Computed values

We ran DFT (r2SCAN) on zinc orthovanadate (C2/c, monoclinic) and found that its slope of Eg(T) at room temperature is -0.70 meV/K, its energy gap shift due to zero-point motion is -505 meV, its vibrational correction to the energy gap at room temperature including zero-point motion is -626 meV, its change in band gap from 0 to 300 K is -121 meV and its mean ε∞ is 4.10.
When IrAsP (P2_1/c, monoclinic) is calculated with DFT (r2SCAN), the slope of Eg(T) at room temperature is -0.42 meV/K, the energy gap shift due to zero-point motion is -77 meV, the vibrational correction to the energy gap at room temperature including zero-point motion is -159 meV, the change in band gap from 0 to 300 K is -82 meV and the mean ε∞ is 16.40.
When monoclinic gallium(III) sulfide is calculated with DFT (r2SCAN), the slope of Eg(T) at room temperature is -1.02 meV/K, the energy gap shift due to zero-point motion is -189 meV, the vibrational correction to the energy gap at room temperature including zero-point motion is -404 meV, the change in band gap from 0 to 300 K is -215 meV and the mean ε∞ is 5.50. In the lab, Ga2S3 (γ, F-43m) shows an electronic permittivity of 5.8 (298 K, infrared reflectivity).
When InAlN2 (Pna2_1, orthorhombic) is calculated with DFT (r2SCAN), the lattice dilation term of the bandgap temperature coefficient at room temperature is -0.05 meV/K, the lattice expansion contribution to the zero-point renormalization of the band gap is -36 meV and the lattice-expansion term of the band-gap renormalisation at room temperature is -41 meV.
We ran DFT (r2SCAN) on Ca2TiO4 (Pnma, orthorhombic) and found that its lattice dilation term of the bandgap temperature coefficient at room temperature is -0.07 meV/K, its lattice expansion contribution to the zero-point renormalization of the band gap is -17 meV and its lattice-expansion term of the band-gap renormalisation at room temperature is -29 meV.
We ran DFT (r2SCAN) on Cd3ZnTe4 (P-43m, cubic) and found that its lattice dilation term of the bandgap temperature coefficient at room temperature is -0.08 meV/K, its lattice expansion contribution to the zero-point renormalization of the band gap is -12 meV and its lattice-expansion term of the band-gap renormalisation at room temperature is -26 meV.
When alpha-tellurium dioxide is calculated with DFT (r2SCAN), the slope of Eg(T) at room temperature is -0.82 meV/K, the energy gap shift due to zero-point motion is -420 meV, the vibrational correction to the energy gap at room temperature including zero-point motion is -574 meV, the change in band gap from 0 to 300 K is -154 meV and the mean ε∞ is 5.00. As measured, it has an electronic permittivity of 5.38 (alpha, tetragonal paratellurite, single crystal, along c, 300 K, FT-IR reflectance).
When bulk Janus 3R-molybdenum sulfide selenide is calculated with DFT (r2SCAN), the electron-phonon contribution to the band gap temperature coefficient at room temperature (fixed lattice) is -0.19 meV/K, the band gap ZPR at fixed lattice parameters is -36 meV and the electron-phonon renormalization of the band gap at room temperature (fixed lattice) is -72 meV.
We ran DFT (r2SCAN) on Hg3BeS4 (I-42m) and found that its lattice dilation term of the bandgap temperature coefficient at room temperature is -0.04 meV/K, its lattice expansion contribution to the zero-point renormalization of the band gap is -14 meV and its lattice-expansion term of the band-gap renormalisation at room temperature is -19 meV.
When fischesserite Ag3AuSe2 is calculated with DFT (r2SCAN), the lattice dilation term of the bandgap temperature coefficient at room temperature is -0.08 meV/K, the lattice expansion contribution to the zero-point renormalization of the band gap is -6 meV and the lattice-expansion term of the band-gap renormalisation at room temperature is -28 meV.
We ran DFT (r2SCAN) on Cd4TeSe3 (P-43m, cubic) and found that its electron-phonon contribution to the band gap temperature coefficient at room temperature (fixed lattice) is -0.27 meV/K, its band gap ZPR at fixed lattice parameters is -45 meV and its electron-phonon renormalization of the band gap at room temperature (fixed lattice) is -109 meV.
We ran DFT (r2SCAN) on Rb6AlSb3 (P2_1/m, monoclinic) (remark: The slope is steeper than 3 meV/K, far beyond any that we have tested, so it's doubtful; By 300 K the gap moves by over half of itself, which is too much for a theory of second order) and found that its slope of Eg(T) at room temperature is -3.13 meV/K, its energy gap shift due to zero-point motion is -205 meV, its vibrational correction to the energy gap at room temperature including zero-point motion is -1015 meV, its change in band gap from 0 to 300 K is -810 meV, its mean ε∞ is 6.10 and its orientationally averaged static dielectric constant ε(0) is 10.9.
When α-SnSe (Pnma) is calculated with DFT (r2SCAN), the electron-phonon contribution to the band gap temperature coefficient at room temperature (fixed lattice) is -0.34 meV/K, the band gap ZPR at fixed lattice parameters is -42 meV and the electron-phonon renormalization of the band gap at room temperature (fixed lattice) is -123 meV.
When RaGaSiH (P3m1, trigonal) is calculated with DFT (r2SCAN), the electron-phonon contribution to the band gap temperature coefficient at room temperature (fixed lattice) is -0.27 meV/K, the band gap ZPR at fixed lattice parameters is -61 meV and the electron-phonon renormalization of the band gap at room temperature (fixed lattice) is -116 meV.
We ran DFT (r2SCAN) on Ga4As3P (P-43m, cubic) and found that its electron-phonon contribution to the band gap temperature coefficient at room temperature (fixed lattice) is -0.27 meV/K, its band gap ZPR at fixed lattice parameters is -41 meV and its electron-phonon renormalization of the band gap at room temperature (fixed lattice) is -99 meV.
When Mg2InNbO6 (R3, rhombohedral) is calculated with DFT (r2SCAN), the lattice dilation term of the bandgap temperature coefficient at room temperature is -0.05 meV/K, the lattice expansion contribution to the zero-point renormalization of the band gap is -19 meV and the lattice-expansion term of the band-gap renormalisation at room temperature is -26 meV.
When chalcopyrite cadmium tin phosphide (I-42d, tetragonal) is calculated with DFT (r2SCAN), the lattice dilation term of the bandgap temperature coefficient at room temperature is -0.09 meV/K, the lattice expansion contribution to the zero-point renormalization of the band gap is -25 meV and the lattice-expansion term of the band-gap renormalisation at room temperature is -39 meV.
We ran DFT (r2SCAN) on AuGeAs (C2, monoclinic) and found that its electron-phonon contribution to the band gap temperature coefficient at room temperature (fixed lattice) is -0.28 meV/K, its band gap ZPR at fixed lattice parameters is -28 meV and its electron-phonon renormalization of the band gap at room temperature (fixed lattice) is -93 meV.
When BaSi(PO4)2 (C2/m, monoclinic) is calculated with DFT (r2SCAN), the lattice dilation term of the bandgap temperature coefficient at room temperature is -0.25 meV/K, the lattice expansion contribution to the zero-point renormalization of the band gap is -50 meV and the lattice-expansion term of the band-gap renormalisation at room temperature is -100 meV.
We ran DFT (r2SCAN) on stannite CuZn2InS4 and found that its electron-phonon contribution to the band gap temperature coefficient at room temperature (fixed lattice) is -0.28 meV/K, its band gap ZPR at fixed lattice parameters is -74 meV and its electron-phonon renormalization of the band gap at room temperature (fixed lattice) is -127 meV.
When GaAlN2 (P3m1, trigonal) is calculated with DFT (r2SCAN), the electron-phonon contribution to the band gap temperature coefficient at room temperature (fixed lattice) is -0.37 meV/K, the band gap ZPR at fixed lattice parameters is -267 meV and the electron-phonon renormalization of the band gap at room temperature (fixed lattice) is -328 meV.
When Ba4Te2SeS (P2/m, monoclinic) is calculated with DFT (r2SCAN), the lattice dilation term of the bandgap temperature coefficient at room temperature is 0.07 meV/K, the lattice expansion contribution to the zero-point renormalization of the band gap is 6 meV and the lattice-expansion term of the band-gap renormalisation at room temperature is 23 meV.
We ran DFT (r2SCAN) on Ga7AlAs8 (F-43m, cubic) and found that its slope of Eg(T) at room temperature is -0.39 meV/K, its energy gap shift due to zero-point motion is -69 meV, its vibrational correction to the energy gap at room temperature including zero-point motion is -148 meV, its change in band gap from 0 to 300 K is -79 meV and its mean ε∞ is 11.10.
When rock-salt yttrium nitride (Fm-3m, cubic) is calculated with DFT (r2SCAN), the slope of Eg(T) at room temperature is 0.26 meV/K, the energy gap shift due to zero-point motion is -43 meV, the vibrational correction to the energy gap at room temperature including zero-point motion is 14 meV, the change in band gap from 0 to 300 K is 57 meV and the mean ε∞ is 9.60.